## orthorhombic ScNi3(001) surface [Pmc21]
r²SCAN results
surface formation energy: 2.1 J/m²

## hexagonal Co3GaSn2 [P6/mmm]
r²SCAN results
E_f: 0.0 eV/atom

## orthorhombic W4Ni6Pd5 [Immm]
r²SCAN results
remark: with spin-orbit coupling
energy relative to competing phases: 63 meV atom⁻¹

## tetragonal Zr3Sb [P42/n]
r²SCAN results
shear modulus: 48 GPa
elastic modulus: 127 GPa

## rhombohedral Li2Ni2Ga2Al [R-3m]
r²SCAN results
volume per atom: 13 Å3/atom

## NdP2 [P21/c]
r²SCAN results
bulk modulus K: 82 GPa

## Hf2O3S [P21/c]
HSE results
theoretical E_g^dir: 3.12 eV

## Au2In3 [P63/mmc], (10-10) surface
r²SCAN results
surface formation energy: 0.7 J/m²

## cubic Y4Pt2N [Fd-3m]
r²SCAN results
volumetric mass density: 8.76 g/cm³
energy relative to competing phases: 70 meV atom⁻¹
cohesive energy E_c: 5.97 eV/atom
electronic DOS g(E_F): 0.20 per eV per atom

## orthorhombic CsCd2F5·2H2O(101) surface [Immm]
r²SCAN+rVV10 results
surface formation energy: 0.5 J/m²

## RaCO3 [P21/m], (001) surface
r²SCAN+rVV10 results
surface formation energy: 0.4 J/m²

## monoclinic ordered CaTe0.25S0.75 [C2/m]
r²SCAN+rVV10 results
volume per atom: 25 Å3/atom

## GeSiTe3 [P-31m], neutral Ge vacancy
r²SCAN+rVV10 results
change in net spin moment caused by a single vacancy: 0.00 μ_B

## trigonal Sr3Al3TaSi2O14(10-12) surface [P321]
band alignment in G0W0 (on r²SCAN's bands) results
remark: a learned potential puts a cut that couldn't be used 0.46 J/m² lower
ionisation potential of the most stable crystal face from one-shot GW: 7.97 eV
depth of the G0W0 conduction band minimum below the vacuum level at the most stable surface: 0.40 eV

## tetragonal CaHf4O9 [I-4]
r²SCAN results
bulk modulus K: 206 GPa

## orthorhombic MgTh2N3 [Immm]
r²SCAN results
net magnetization: 0.0 μB/atom

## tetragonal BaSr3Ga2Nb2O12 [P4/nmm]
r²SCAN results
bulk modulus K: 176 GPa

## monoclinic AgPd7O12 [P2/m]
r²SCAN results
volumetric mass density: 7.58 g/cm³
energy relative to competing phases: 19 meV atom⁻¹
cohesive energy E_c: 3.76 eV/atom
electronic DOS g(E_F): 0.27 per eV per atom

## rhombohedral cuprous hexafluorophosphate [R-3]
r²SCAN+rVV10 results
energy relative to competing phases: 78 meV atom⁻¹

## A-lanthanum sesquioxide
HSE results
volume per atom: 16 Å3/atom
experimental value: La2O3 (Ia-3): volume = 18.62 Å³/atom (diffraction)

## La2NiGa2 [Cmcm]
r²SCAN results
volume per atom: 23 Å3/atom

## Lu2Mg3O6 [C2/c]
r²SCAN results
theoretical band-gap energy: 4.7 eV

## LaMn2Ni3 [Cmmm], (221) surface
r²SCAN results
workfunction: 3.5 eV

## orthorhombic TmMnFe5Sn6 [Cmm2]
r²SCAN results
volume per atom: 18 Å3/atom

## tetragonal TiSiAs(001) surface [P4/nmm], slab: large
the study of adsorption in BEEF-vdW (on RPBE's structures) results
BEEF-vdW ensemble standard deviation of the CO adsorption energy: 0.12 eV

## tetragonal Mo2O4(AsO4)F [P-421m]
HSE06+D3 results
E_f: -1.7 eV/atom

## ThMo6Se8 [R-3]
r²SCAN+rVV10 results
shear modulus: 53 GPa
elastic modulus: 134 GPa

## FeNi3 [P63/mmc]
r²SCAN results
weighted surface energy γ̄ (Wulff shape): 2.40 J/m²
dominant facet family's share of the equilibrium crystal shape (ECS) area: 37 %
equilibrium morphology flatness: 1.01
elongation ratio of the Wulff shape: 1
sphericity of the Wulff shape: 0.95
formation energy E_f of 5 nm NPs: 0.096 eV/atom

## orthorhombic SrPdO3 [Pnma]
r²SCAN+rVV10 results
bulk modulus K: 162 GPa

## BaIrGa4 [Pmma]
r²SCAN results
volume per atom: 21 Å3/atom

## La4Mg3MnBi4 [P-42m]
r²SCAN+rVV10 results
E_f: -0.6 eV/atom

## cubic Cu2NiAl(110) surface [F-43m], non-spin-polarized
r²SCAN results
workfunction: 4.9 eV